r²SCAN gives bcc metallic silver a cell volume per atom of 17.4 Å3/atom. In experiments on Ag (Fm-3m), the volume is 16.87 Å³/atom (diffraction).
r2SCAN+U gives AgPb₂Zn₂GaW₂O₁₂ (Pm) a cell volume per atom of 15.0 Å3/atom.
r2SCAN+rVV10 gives GeAsTe₃ (R3m) a cell volume per atom of 27.7 Å3/atom.
r²SCAN predicts that BiSnTe₄ (P-3m1) has a cell volume per atom of 34.6 Å3/atom.
r2SCAN+rVV10 predicts that GaGe₄As (P3m1) has a cell volume per atom of 22.6 Å3/atom.
r2SCAN+rVV10 predicts that Pt4Hf3S14 (P-3) has a cell volume per atom of 21.9 Å3/atom.
r²SCAN predicts that Ir6Sn5Bi (P-62m) has a cell volume per atom of 19.7 Å3/atom.
r²SCAN predicts that Sc3ZnB4 (P-6m2) has a cell volume per atom of 12.5 Å3/atom.
r²SCAN predicts that GaAl₃As₄ (P-43m) has a cell volume per atom of 22.9 Å3/atom.
HSE06 predicts that La₃BiThO₄Te (P4/nmm) has a cell volume per atom of 22.1 Å3/atom.
r2SCAN+rVV10 predicts that delafossite AuAlO₂ (R-3m) has a cell volume per atom of 11.0 Å3/atom.
r2SCAN+rVV10 predicts that ScHf₃Zr₂CuTe₂ (Amm2) has a cell volume per atom of 20.9 Å3/atom.
HSE06+D3 gives CsZnInAs₂ (I-4m2) a cell volume per atom of 26.5 Å3/atom.
rev-vdW-DF2 gives Sr2NbWO5N (Pmmm) a cell volume per atom of 12.9 Å3/atom.
r²SCAN predicts that TlCdSbS3 (Pmn21) has a cell volume per atom of 29.1 Å3/atom.
r²SCAN predicts that Ba₂LaAuO₄(O₂) (Pmc2₁) has a cell volume per atom of 17.2 Å3/atom.
r²SCAN predicts that FeIn (P4/mmm) has a cell volume per atom of 16.6 Å3/atom.
r2SCAN+rVV10 gives Cs₁₀Hf₅O₂F₃₀ (C2/m) a cell volume per atom of 18.6 Å3/atom.
r²SCAN gives CaCoGe (P4/nmm) a cell volume per atom of 19.1 Å3/atom.
vdW-DF-cx gives SrPoSe₃ (Pnma) a cell volume per atom of 29.2 Å3/atom.
r²SCAN gives indium tribromide (InBr₃) (P-3) a cell volume per atom of 31.5 Å3/atom. Experiment gives InBr3 (C2/m) a volume of 30.33 Å³/atom (diffraction).
r²SCAN gives η-AuSn₄ (Ccce) a cell volume per atom of 25.5 Å3/atom. As measured, AuSn4 (Aea2) has a volume of 24.84 Å³/atom (diffraction).
r²SCAN predicts that CoNiCu₂ (P-6m2) has a cell volume per atom of 11.1 Å3/atom.
r2SCAN+U gives MgNiP2O7 (Cc) a cell volume per atom of 10.8 Å3/atom.
r2SCAN+D4 gives TaNbO₂I₄ (P1) a cell volume per atom of 27.5 Å3/atom.
r2SCAN+rVV10 predicts that Bi₇Ga₂O₁₁ (Aem2) has a cell volume per atom of 16.7 Å3/atom.
r²SCAN gives Ni5Al4Ge (R-3m) a cell volume per atom of 11.8 Å3/atom.
r²SCAN predicts that ScAg₄ (I4/m) has a cell volume per atom of 17.8 Å3/atom. As measured, it has a volume of 17.58 Å³/atom (diffraction).
r2SCAN+rVV10 gives Cs₅SnAs₂P (Pnma) a cell volume per atom of 39.6 Å3/atom.
r2SCAN+rVV10 predicts that MgSb₂ (I4₁22) has a cell volume per atom of 30.7 Å3/atom.
r²SCAN predicts that Be₂Al₃BS₈ (C2) has a cell volume per atom of 17.8 Å3/atom.
HSE06 predicts that Ag₂ZnPtO₄ (P2/m) has a cell volume per atom of 13.0 Å3/atom.